Computed values

According to DFT-PBE, Y2MgZrO6 (space group P21/c) has a formation enthalpy of -3.33 eV atom⁻¹. According to PBE+D3(BJ), cubic ordered Al₀.₂₅Ga₀.₇₅P (space group P4̄3m, cubic) (under biaxial strain of -1.5% in the (001) plane) has a cell volume per atom of 20.2 Å³ per atom. According to DFT-PBEsol, orthorhombic ScFe₃Pt₃P₄ (space group Amm2, orthorhombic) (ferromagnetic order) has a total magnetic moment per atom of 0.10 μ_B/atom. At the DFT (LDA) level, FePtB2 (space group Amm2) (on the lattice of FeNiB2) shows a calculated electronic band gap of 0.00 eV. Experiment gives LaHfNO2 (Pnma) at ambient pressure a band gap of 3.35 eV. At the DFT-PBEsol level, orthorhombic LaHfNO₂ (space group Pmma, orthorhombic) (under 12 GPa) shows a calculated electronic band gap of 1.26 eV. At the rigid-ion Morse (force field) level, cubic BaSrZr₂O₆ (space group Fm3̄m, cubic) (under biaxial strain of -2.4% in the (001) plane) shows a total energy per atom referenced to zero strain of 25.18 meV/atom and a ⟨σ_∥⟩ (tension positive) of -12.29 GPa. At the DFT-PBE level, Hf2GeSiO8 (space group I-4) shows an effective mass of electrons of 1.14 m₀. According to DFT-PBE, orthorhombic AuI₂Cl (space group Cmcm, orthorhombic) (under 1.5 GPa) has an a-axis length of 4.198 Å, a unit-cell parameter b of 11.13 Å, a unit cell dimension c of 10.79 Å, a calculated density of 6.400 g/cm³, an average nearest-neighbor distance ⟨d_NN⟩ of 2.667 Å and a mean distance d_avg of the 3 nearest atoms from the I site of 2.914 Å. According to DFT-PBEsol, cubic Rb₄ZrSe₄ (space group P4̄3m, cubic) (remark: doubtful) has a harmonic average of the effective mass of holes over crystal directions of 4.956 m₀. According to DFT (LDA), a sheet of BAs has a calculated electronic band gap of 0.72 eV. At the DFT-PBE level, hexagonal Zr₉Cr₄Fe (space group P6₃/mmc, hexagonal) shows a total magnetic moment per atom of 0.12 μ_B/atom. According to DFT-PBEsol, rhombohedral RuPt (space group R3̄m, rhombohedral) has a cell volume per atom of 14.2 Å³ per atom. Experimentally, unstrained HfO2 (P21/c) has a volume of 11.53 Å³/atom (diffraction). At the PET-OMAD-S (machine-learned potential) level, tetragonal HfO₂ (space group P4₂/nmc, tetragonal) (under biaxial strain of +1.5% in the (001) plane) shows a cell volume per atom of 11.1 Å³ per atom. In experiments on BaMnO3 (BaNiO3 type, P63/mmc), a = 5.7, c = 4.8 Å (low-temperature form). In experiments on BaMnO3 (β, hexagonal, P63/mmc), the density is 6.07 g/cm³ (pycnometry). According to DFT-PBE, 2H-BaMnO₃ (space group P6₃/mmc, hexagonal) (without spin polarization) has an a-axis length of 5.738 Å, a unit cell dimension c of 4.786 Å, a calculated density of 5.846 g/cm³ and an average nearest-neighbor distance ⟨d_NN⟩ of 2.092 Å. According to SevenNet-l3i5 (machine-learned potential), tetragonal Cs₂AuBiBr₆ (space group P4/mmm, tetragonal) has a cell volume per atom of 38.5 Å³ per atom. According to PET-OMat-S (machine-learned potential), Nb3CN2 (space group P-6m2) (-1.5% biaxial strain in the (0001) plane) has a total energy per atom referenced to zero strain of 10.15 meV/atom and a ⟨σ_∥⟩ (tension positive) of -9.763 GPa.